DFT results

Within LDA (VWN), cubic CsCdBr3 is found to have a m_e* of 0.13 m_e.
Within GFN1-xTB (tight binding), cubic ordered Sn0.5Ge0.5 (space group F-43m) is found to have a volume per atom of 28 Å³/atom.
Within PBEsol, ZnTe (space group F-43m) (+1% uniaxial strain along [111]) is found to have a volume per atom of 28 Å³/atom. Measurements on unstrained ZnTe (F-43m) find a volume of 28.22 Å³/atom (diffraction).
tetragonal ordered AlAs0.5Sb0.5 (space group P-4m2) was studied in PBEsol, where its volume per atom equals 26 Å³/atom.